ilmenite-type magnesium metasilicate, Rh substituting for Mg, on 1 of 14 sublattice sites / r2SCAN meta-GGA (remark: doubtful: differences from other cells or methods may come from unequal k-meshes, smearings or other settings) / largest spin moment on one atom: 0.777 μB
HfFe4Ge6 (I-42m), (100) surface, 9.1 Å film / r2SCAN+rVV10 / largest spin moment on one atom: 2.707 μB
6H-Ba4O9Ta2 (P63/m, #176), P substituting for O (4-fold site), on 1 of 18 sublattice sites / vdW-DF2 (remark: doubtful: differences from other cells or methods may come from unequal k-meshes, smearings or other settings) / largest spin moment on one atom: 0.773 μB
triclinic LiMnO5P (P-1, #2) / r2SCAN meta-GGA / largest spin moment on one atom: 2.437 μB
rhombohedral GeNiO3 (R-3, #148), (0001) face, film thickness 13.6 Å / HISS / largest spin moment on one atom: 1.771 μB
rhombohedral praseodymium orthoaluminate (R-3c, #167) / TASK / largest spin moment on one atom: 1.845 μB
orthorhombic copper metagermanate (Pmma, #51) / GAM (remark: not the ground state) / largest spin moment on one atom: 0.584 μB
trigonal Br6Li2Re (P-31m, #162), 2D sheet, 1 layer thick / r2SCAN meta-GGA (remark: not the ground state) / largest spin moment on one atom: 2.210 μB
tetragonal FMnO3Sr2 (P4/nmm, #129), (100) face, film thickness 7.6 Å / optB88-vdW (remark: not the ground state) / largest spin moment on one atom: 3.528 μB
CoAs2O6 (P-31m) / LDA+U (remark: not the ground state) / largest spin moment on one atom: 2.756 μB; vs measured: ordered moment = 2.66 μB (for Co, low-temperature neutron powder diffraction)
Cs2NaFeBr6 (I4/mmm) / r2SCAN meta-GGA (remark: not the ground state) / largest spin moment on one atom: 4.009 μB
BaCu3O4 (Cmmm) / r2SCAN+D3(BJ) / largest spin moment on one atom: 0.567 μB
monoclinic F4LiMn (P21/c, #14), (010) face, film thickness 4.6 Å / HSEsol / largest spin moment on one atom: 3.400 μB
trigonal FeKMo2O8 (P-3m1, #164), (10-10) face, film thickness 9.8 Å / vdW-DF2 / largest spin moment on one atom: 1.308 μB
monoclinic Mg4NiO5 (C2/m, #12) / r2SCAN+rVV10 / largest spin moment on one atom: 1.665 μB
CoC6N6H3 (P-31m), neutral H vacancy, 32-atom cell / HSE06 hybrid DFT (remark: doubtful: differences from other cells or methods may come from unequal k-meshes, smearings or other settings) / largest spin moment on one atom: 0.141 μB